Simulation summary

Q: What does rev-vdW-DF2 give for ReSnS<sub>4</sub> [P3m1] (at 1.5 gigapascals)?
A: The lattice constant a is 3.507 Å, the lattice constant c is 11.15 Å, the density is 6.059 g/cm³, the mean distance to the nearest neighbour is 2.484 Å, the shortest distance from Re to its first shell of neighbours is 2.423 Å and the longest distance from Re to its first shell of neighbours is 2.427 Å.

Q: What does PBE+D3(BJ) give for MoSSe [P-6m2] (ε_[0001] = +0.5%, uniaxial)?
A: The lattice constant a is 3.208 Å, the lattice constant c is 12.45 Å, the density is 6.194 g/cm³, the mean distance to the nearest neighbour is 2.464 Å, the shortest distance from S to its first shell of neighbours is 2.414 Å and the longest distance from S to its first shell of neighbours is 2.414 Å.

Q: What does DFT-LDA give for Cs<sub>2</sub>Ge<sub>2</sub>Cl<sub>3</sub>Br<sub>3</sub> [Cm]?
A: The lattice constant a is 7.472 Å, the lattice constant b is 7.462 Å, the lattice constant c is 10.52 Å, the density is 4.286 g/cm³, the mean distance to the nearest neighbour is 2.762 Å and the β of the conventional cell is 90.32 °.

Task: estimate the r2SCAN meta-GGA result for FeY<sub>2</sub>NaO<sub>6</sub> [R-3].
Answer: lattice constant a 5.601 Å, lattice constant c 12.85 Å, density 5.034 g/cm³, mean distance to the nearest neighbour 1.962 Å, shortest distance from O to its first shell of neighbours 1.848 Å and longest distance from O to its first shell of neighbours 1.848 Å

Task: estimate the GGA-PBE result for Nb<sub>2</sub>Ti<sub>2</sub>ZrN<sub>5</sub> [R3m].
Answer: lattice constant a 3.097 Å, lattice constant c 38.21 Å, density 6.951 g/cm³ and mean distance to the nearest neighbour 2.181 Å

Task: estimate the GGA-PBEsol result for Hf3Sn3N8 [R-3m] (+1% biaxial strain in the (11-20) plane).
Answer: lattice constant a 6.433 Å, lattice constant c 15.73 Å, density 8.946 g/cm³, mean distance to the nearest neighbour 2.125 Å, shortest distance from Hf to its first shell of neighbours 2.177 Å and longest distance from Hf to its first shell of neighbours 2.189 Å

Task: estimate the GGA-PBEsol result for Mn<sub>6</sub>O [P-31m] (ε_[0001] = +0.5%, uniaxial).
Answer: lattice constant a 4.489 Å, lattice constant c 3.943 Å, density 8.342 g/cm³, mean distance to the nearest neighbour 1.922 Å, shortest distance from O to its first shell of neighbours 1.922 Å and longest distance from O to its first shell of neighbours 1.922 Å

Q: What does GGA-PBE give for AsMn<sub>2</sub>SbO<sub>6</sub> [R3m]?
A: The lattice constant a is 5.591 Å, the lattice constant c is 14.62 Å, the density is 5.066 g/cm³, the mean distance to the nearest neighbour is 1.926 Å, the shortest distance from As to its first shell of neighbours is 1.867 Å and the longest distance from As to its first shell of neighbours is 1.867 Å.

Q: What does GGA-PBE give for TaAlO<sub>4</sub> [Cmmm]?
A: The lattice constant a is 6.440 Å, the lattice constant b is 6.589 Å, the lattice constant c is 3.004 Å, the density is 7.084 g/cm³, the mean distance to the nearest neighbour is 1.961 Å and the shortest distance from Ta to its first shell of neighbours is 1.987 Å.
Experimentally, TaAlO4 (alumotantite, Pbcn) has a density of 7.47 g/cm³.

Q: What does PBE+D3(BJ) give for Mo<sub>3</sub>TiSe<sub>4</sub>Te<sub>4</sub> [P3m1] (+2% (0001) biaxial strain)?
A: The lattice constant a is 3.476 Å, the lattice constant c is 26.02 Å, the density is 7.086 g/cm³, the mean distance to the nearest neighbour is 2.624 Å, the shortest distance from Se to its first shell of neighbours is 2.524 Å and the longest distance from Se to its first shell of neighbours is 2.573 Å.

Task: estimate the r2SCAN meta-GGA result for Ti<sub>2</sub>ThO<sub>6</sub> [C2/m].
Answer: lattice constant a 9.851 Å, lattice constant b 3.822 Å, lattice constant c 7.050 Å, density 6.066 g/cm³, mean distance to the nearest neighbour 1.937 Å and β of the conventional cell 119.1 °
In experiments on it, a = 9.822, b = 3.824, c = 7.036 Å (on the paper's own axes) and the density is 6.13 g/cm³ (synthetic, calcined hydroxides, X-ray diffraction).

Task: estimate the PBE+U result for Mn<sub>4</sub>Co<sub>3</sub>CdO<sub>12</sub> [Im-3].
Answer: lattice constant a 7.420 Å

Task: estimate the GGA-PBEsol result for AlInAsSb [Pmm2] (ε_[001] = +1.2%, uniaxial).
Answer: lattice constant a 4.283 Å, lattice constant b 4.324 Å, lattice constant c 6.179 Å, density 4.911 g/cm³, mean distance to the nearest neighbour 2.587 Å and shortest distance from In to its first shell of neighbours 2.657 Å

Task: estimate the PBE+D3(BJ) result for Mo<sub>2</sub>WNbS<sub>8</sub> [Pmm2] (ε_[100] = -3%, uniaxial).
Answer: lattice constant a 3.094 Å, lattice constant b 11.98 Å, lattice constant c 5.567 Å, density 5.835 g/cm³, mean distance to the nearest neighbour 2.398 Å and shortest distance from Nb to its first shell of neighbours 2.424 Å

Q: What does GGA-PBE give for PbMgGe<sub>2</sub>N<sub>4</sub> [Cm] (at 10 gigapascals)?
A: The lattice constant a is 8.863 Å, the lattice constant b is 5.525 Å, the lattice constant c is 5.136 Å, the density is 6.866 g/cm³, the mean distance to the nearest neighbour is 1.907 Å and the shortest distance from Pb to its first shell of neighbours is 2.252 Å.

Q: What does GGA-PBE give for ScSi<sub>2</sub>NbO<sub>8</sub> [I-4m2] (+3.6% (001) biaxial strain)?
A: The lattice constant a is 6.786 Å, the lattice constant c is 5.850 Å, the density is 3.970 g/cm³, the mean distance to the nearest neighbour is 1.743 Å, the shortest distance from Nb to its first shell of neighbours is 2.148 Å and the longest distance from Nb to its first shell of neighbours is 2.158 Å.

Task: estimate the PBE+U result for MnAg<sub>5</sub>O<sub>4</sub> [Pmn2<sub>1</sub>].
Answer: lattice constant a 9.566 Å, lattice constant b 5.689 Å and lattice constant c 5.652 Å

Q: What does GGA-PBEsol give for In<sub>4</sub>Au [C2/m]?
A: The lattice constant a is 6.177 Å, the lattice constant b is 3.567 Å, the lattice constant c is 11.11 Å, the density is 9.045 g/cm³, the mean distance to the nearest neighbour is 2.931 Å and the β of the conventional cell is 100.2 °.

Task: estimate the PBE+U result for VCoPb<sub>2</sub>O<sub>6</sub> [C2/m].
Answer: lattice constant a 9.442 Å, lattice constant b 5.652 Å, lattice constant c 5.707 Å and β of the conventional cell 126.5 °

Task: estimate the GGA-PBE result for PdAg<sub>2</sub>O<sub>2</sub> [Immm] (+3.6% (001) biaxial strain).
Answer: lattice constant a 3.154 Å, lattice constant b 4.730 Å, lattice constant c 9.790 Å, density 8.053 g/cm³, mean distance to the nearest neighbour 2.191 Å and shortest distance from Pd to its first shell of neighbours 2.075 Å
When PdAg2O2 (Immm) is measured, a = 3.008, b = 4.555, c = 9.898 Å (diffraction, on the paper's own axes).

Q: What does GGA-PBEsol give for TiMoCSn [Pmm2]?
A: The lattice constant a is 3.016 Å, the lattice constant b is 3.086 Å, the lattice constant c is 7.445 Å, the density is 6.577 g/cm³ and the mean distance to the nearest neighbour is 2.200 Å.

Task: estimate the GGA-PBEsol result for In4Al2As3Sb3 [P3m1] (-1.6% uniaxial strain along [11-20]).
Answer: lattice constant a 4.381 Å, lattice constant c 21.47 Å, density 5.192 g/cm³, mean distance to the nearest neighbour 2.626 Å, shortest distance from Sb to its first shell of neighbours 2.661 Å and longest distance from Sb to its first shell of neighbours 2.831 Å

Task: estimate the GGA-PBEsol result for NiO [R-3m].
Answer: lattice constant a 2.923 Å, lattice constant c 7.092 Å, density 7.092 g/cm³ and mean distance to the nearest neighbour 2.060 Å
In experiments on it, a = 4.18 Å (NaCl type, rhombohedrally distorted) and the density is 6.79 g/cm³ (trigonal, 296 K, X-ray density).

Task: estimate the GGA-PBEsol result for PbGaAu<sub>4</sub> [R3] (at 6 gigapascals).
Answer: lattice constant a 5.358 Å, lattice constant c 13.34 Å, density 16.00 g/cm³, mean distance to the nearest neighbour 2.759 Å, shortest distance from Ga to its first shell of neighbours 2.731 Å and longest distance from Ga to its first shell of neighbours 2.731 Å

Task: estimate the PBE+U result for Gd2AgSiP [Cmc21].
Answer: lattice constant a 4.168 Å, lattice constant b 15.44 Å and lattice constant c 7.173 Å

Q: What does rVV10 give for GeSb2S2Te2 [R3m] (+1% biaxial strain in the (0001) plane)?
A: The lattice constant a is 4.181 Å, the lattice constant c is 39.60 Å, the density is 5.280 g/cm³, the mean distance to the nearest neighbour is 2.877 Å, the shortest distance from Sb to its first shell of neighbours is 2.928 Å and the longest distance from Sb to its first shell of neighbours is 3.031 Å.

Task: estimate the DFT-LDA result for AlIn<sub>2</sub>Sb<sub>3</sub> [P3m1] (ε_[11-20] = +2%, uniaxial).
Answer: lattice constant a 4.467 Å, lattice constant c 10.87 Å, density 5.425 g/cm³, mean distance to the nearest neighbour 2.707 Å, shortest distance from In to its first shell of neighbours 2.759 Å and longest distance from In to its first shell of neighbours 2.788 Å

Task: estimate the GGA-PBEsol result for hcp Pb [P6<sub>3</sub>/mmc].
Answer: lattice constant a 3.440 Å, lattice constant c 5.835 Å, density 11.51 g/cm³ and mean distance to the nearest neighbour 3.440 Å
Experimentally, it has a = 3.48, c = 5.59 Å (diffraction). Experimentally, Pb (Fm-3m) has a density of 11350 kg/m³ (293 K).

Q: What does GGA-PBEsol give for wurtzite CuI?
A: The lattice constant a is 4.191 Å, the lattice constant c is 6.903 Å, the density is 6.024 g/cm³ and the mean distance to the nearest neighbour is 2.571 Å.
Measurements on it find a = 4.31 Å (β (wurtzite), high-temperature phase, stable 402-440 C, high-temperature X-ray diffraction). Measurements on CuI (marshite, F-43m) find a density of 5.63 g/cm³.

Task: estimate the rev-vdW-DF2 result for GeSi<sub>4</sub>C<sub>4</sub>Sn [P3m1] (+1.5% (0001) biaxial strain).
Answer: lattice constant a 3.138 Å, density 4.243 g/cm³, mean distance to the nearest neighbour 2.002 Å, shortest distance from Ge to its first shell of neighbours 2.501 Å, longest distance from Ge to its first shell of neighbours 2.501 Å and strain normal to the (0001) plane -0.374 %

Task: estimate the PBE+U result for Mn<sub>2</sub>VCaO<sub>7</sub> [Pmmn].
Answer: lattice constant a 5.403 Å, lattice constant b 10.53 Å and lattice constant c 5.162 Å

Task: estimate the GGA-PBE result for Cu<sub>4</sub>Ni<sub>2</sub>Sc [Pnma].
Answer: lattice constant a 7.812 Å, lattice constant b 4.824 Å and lattice constant c 9.837 Å